compound & symmetry & case & experiment & functional & remark & result \\
\hline
CuPb₂P₃ & Imm2 & - & - & vdW-DF2 & - & volume 28 Å^3/atom \\
powellite (calcium molybdate) & - & - & shear modulus = 40 GPa (tetragonal, single crystal, 298 K, Hill average of single-crystal constants, adiabatic, ultrasonic pulse), Young's modulus = 103 GPa, C11 = 145 GPa (tetragonal 4/m, single crystal), C12 = 66.4 GPa (single crystal), C13 = 46.6 GPa (tetragonal, single crystal, 298 K), C33 = 126 GPa (single crystal, 293 K) & PBEsol & - & Hill-averaged shear modulus G_H 36.53 GPa; Hill Young's modulus E_H 95.44 GPa; elastic tensor component C11 144.5 GPa; elastic tensor component C12 65.42 GPa; elastic tensor component C13 49.21 GPa; elastic tensor component C33 126.8 GPa \\
NaLiCs₂S₂ & C2/m & - & - & PBEsol & - & volume 32 Å^3/atom \\
Ba₂SrLaO₄ & C2/m & - & - & HSE06 & - & ΔE_f -2.7 eV atom⁻¹ \\
HgCd4STe4 & R3m & +1.6% biaxial strain in the (0001) plane & - & HSE06 & - & computed smallest direct gap 0.754 eV; elastic strain energy 3.968 meV per atom; average in-plane stress (tensile positive) 1.177 GPa \\
Pt₃Zn & P6̄m2 & - & Pt3Zn (Pm-3m): volume = 14.75 Å³/atom (diffraction) & PBEsol & - & volume 15 Å^3/atom \\
Au₂Al₂Se₃Te & C2 & - & - & PBEsol & - & volume 25 Å^3/atom \\
Ga₄In₂PSb₅ & P3m1 & (112̄0) plane strained biaxially by +2.4% & - & r2SCAN & - & wavenumber of the lowest-lying optical phonon at the Brillouin zone centre (negative if imaginary) 27.57 cm⁻¹ \\
Cs₂Hg₂Br₂ICl₃ & Pm & - & - & PBEsol+D3(BJ) & doubtful: it includes the strain energy of another functional's geometry & ΔH_mix relative to CsHgBrI₂ (P21/m) and CsHgBrCl₂ (P21/m) -3.018 meV per atom \\
Ag₃CuCl₄ & I4̄2m & - & - & HSE06 & - & lattice parameter a 5.905 angstrom; unit-cell parameter c 11.74 angstrom; density 4.291 g/cm³; ⟨d_NN⟩ 2.460 angstrom; shortest Ag–X distance (X in the first shell) 2.618 angstrom; maximum first-shell bond length around silver 2.628 angstrom \\
ZrTi₃Cu₄ & P4mm & - & - & PBEsol & - & volume 15 Å^3/atom \\
InAlO₃ & Cmc2₁ & - & - & rVV10 & - & ΔE_f -2.4 eV atom⁻¹ \\